| formula | symmetry | system | measured | method | volume per atom [Å³ per atom] |
|---|---|---|---|---|---|
| BaNb5O8 | P4/m | - | - | r2SCAN | 12.9 |
| TlGaSe2 | I4/mcm | - | volume 26.01 Å³/atom (diffraction) | r²SCAN+rVV10 | 25.9 |
| Ca5CdPb3 | P-62m | spin-restricted | - | r2SCAN | 30.2 |
| CrTc | Pm-3m | - | - | r2SCAN | 13.1 |